DFT results

We ran r2SCAN+U+rVV10 on Tl3CrCl5 (C2/c) and found that its average volume per atom is 26.9 Å³ per atom.
When VCl2·H2O (Cmcm) is calculated with r2SCAN+rVV10, the average volume per atom is 16.5 Å³ per atom.
We ran r2SCAN+U on Ac2CoMnO6 (P-1) and found that its average volume per atom is 12.3 Å³ per atom.
We ran r2SCAN+rVV10 on (PHF2)(HPOF2) (P-1) and found that its average volume per atom is 13.7 Å³ per atom.
We ran r2SCAN+U on NaFe2O3 (P2) and found that its average volume per atom is 10.6 Å³ per atom. When NaFe2O3 (P-3m1) is measured, the volume is 10.42 Å³/atom (diffraction).
When CaMn3Fe3P4 (P-6m2) is calculated with DFT (PBE), the average volume per atom is 12.4 Å³ per atom.
We ran DFT (PBE) on sodium zinc antimonide (NaZnSb) (Pnma) and found that its average volume per atom is 24.2 Å³ per atom. When NaZnSb (P4/nmm) is measured, the volume is 24.61 Å³/atom (diffraction).
We ran r2SCAN+D4 on As3PO2S4 (P-1) and found that its average volume per atom is 23.1 Å³ per atom.
We ran r2SCANh on hafnium tungstate (HfW2O8) (C2/c) and found that its average volume per atom is 13.0 Å³ per atom.
We ran HSEsol on K2GeCl6 (I4/m) and found that its average volume per atom is 25.6 Å³ per atom.
We ran r2SCAN+rVV10 on Sr2ZrCl8 (P21/c) and found that its average volume per atom is 28.9 Å³ per atom.
We ran r2SCAN+U on Sr2ScUO6 (Fm-3m) and found that its average volume per atom is 14.8 Å³ per atom.
We ran DFT (r2SCAN) on Pb6Cu2Sn2Se9 (C2/m) and found that its average volume per atom is 27.0 Å³ per atom.
We ran r2SCAN+D4 on C8H6O4S2 (P-1) and found that its average volume per atom is 11.0 Å³ per atom.
When YSbO4 (P2/c) is calculated with DFT (PBEsol), the average volume per atom is 12.5 Å³ per atom.
When RuVF8 (P2/c) is calculated with r2SCAN+U, the average volume per atom is 12.7 Å³ per atom.
We ran r2SCAN+U on Li3FeCr3O8 (C2/m) and found that its average volume per atom is 9.4 Å³ per atom.
We ran r2SCAN+rVV10 on Cs6PtSeI2 (P4mm) and found that its average volume per atom is 46.5 Å³ per atom.
We ran r2SCAN+rVV10 on Ag2Fe2Cr3O13 (C2) and found that its average volume per atom is 12.8 Å³ per atom.
When VO(BO3) (P3m1) is calculated with DFT (PBE), the average volume per atom is 20.5 Å³ per atom.
When high-temperature clinoenstatite (MgSiO3) (C2/c) is calculated with DFT (r2SCAN), the average volume per atom is 10.8 Å³ per atom. As measured, MgSiO3 (Pbca) has a volume of 10.42 Å³/atom (diffraction).
When Ba2CuGaS4 (Fddd) is calculated with DFT (PBE), the average volume per atom is 25.1 Å³ per atom.
When Tl3CrO4 (P21) is calculated with r2SCAN+U, the average volume per atom is 21.1 Å³ per atom.
We ran r2SCAN+U on Mn3In2O8 (C2/m) and found that its average volume per atom is 12.0 Å³ per atom.
When LiTi2V2O6 (C2) is calculated with DFT (r2SCAN), the average volume per atom is 9.7 Å³ per atom.
When digadolinium carbide (Gd2C) (R-3m) is calculated with DFT (r2SCAN), the average volume per atom is 23.6 Å³ per atom.
When CaSeO3 (Pnma) is calculated with DFT (PBE), the average volume per atom is 15.0 Å³ per atom.
When ScNb3O6 (P6322) is calculated with DFT (r2SCAN), the average volume per atom is 11.9 Å³ per atom.
When Ti2Al3 (P4/m) is calculated with DFT (r2SCAN), the average volume per atom is 15.9 Å³ per atom.
We ran DFT (r2SCAN) on Li3(CN2)(N3) (P-1) and found that its average volume per atom is 10.9 Å³ per atom.
When Mn3Os (P1) is calculated with DFT (r2SCAN), the average volume per atom is 14.5 Å³ per atom.
When MnNbO4 (I41md) is calculated with PBE+U, the average volume per atom is 11.6 Å³ per atom.